SnMgNa2Se4 in I-4
functional: HISS
theoretical band gap: 3.06 eV

GaSiGe2C3N in Pm
functional: DD-PBE0
theoretical band gap: 3.15 eV

NiCo3Ti2SiGe3 in P1
functional: HSE06
theoretical band gap: 0.00 eV

NiTe in R3m, (11-20) surface, 15.5 Å film
functional: PBEsol
theoretical band gap: 0.00 eV

Ni5PdFe4 in Pmmm, (1 1 0) surface, thickness t = 6.1 Å
functional: PBEsol
theoretical band gap: 0.00 eV

Sn3AgAu3 in R-3
functional: HSEsol
theoretical band gap: 0.00 eV

AgBaSbSe3 in P21/m, (0 1 0) surface, thickness t = 8.5 Å
functional: HISS+SOC
theoretical band gap: 1.91 eV

Ag5In2Sn2 in P-1, (001) surface, 11.2 Å film
functional: HSE06
theoretical band gap: 0.00 eV

RbBeF3 in P212121, (001) surface, 6.3 Å film
functional: HSE06
theoretical band gap: 8.18 eV

PbSeO4 in P21/c
functional: HISS+SOC
theoretical band gap: 5.51 eV
observed: band gap 4.3 eV (powder, diffuse reflectance)

Y5GeTe4, (001)-oriented film, ≈9-Å-thick layer
functional: PBEsol
theoretical band gap: 0.00 eV

Ca2PN3 in Cmce, (0 0 1) surface, thickness t = 5.6 Å
functional: PBEsol
theoretical band gap: 2.34 eV

InBa2O3Cl in P4/nmm, (1 0 0) surface, thickness t = 8.4 Å
functional: r²SCAN
theoretical band gap: 2.03 eV

Ir2Zr in I41/amd
functional: HSE06
theoretical band gap: 0.00 eV
observed: Ir2Zr (Laves, Fd-3m): band gap 0 eV (a metal, no gap)

PdRh, (11-20)-oriented film, ≈10-Å-thick layer
functional: AM05
theoretical band gap: 0.00 eV

Ni2Zr2Sc in P4/mbm
functional: r²SCAN+rVV10
theoretical band gap: 0.00 eV

cubic elpasolite InKCs2Cl6
functional: r²SCAN
theoretical band gap: 4.29 eV

AlCo2Zr in Fm-3m
functional: HSE12s
theoretical band gap: 0.00 eV

Ag2CeK2S4 in C2/m
functional: HSE06
theoretical band gap: 1.42 eV

InAlGaP3 in Cm
functional: rMS-RPBEl
theoretical band gap: 0.85 eV

Al4InPSb4 in I-4
functional: HSEsol
theoretical band gap: 1.71 eV

Au3Co2Hf3 in P-62m, (10-10) surface, thickness t = 12.0 Å
functional: HSE12s
theoretical band gap: 0.00 eV

RuV8 in I4/mmm, (1 0 1) surface, thickness t = 5.6 Å
functional: r²SCAN+SOC
theoretical band gap: 0.00 eV

Zn4Pd2Y in P42/mnm, (1 0 0) surface, thickness t = 3.7 Å
functional: PBEsol
theoretical band gap: 0.00 eV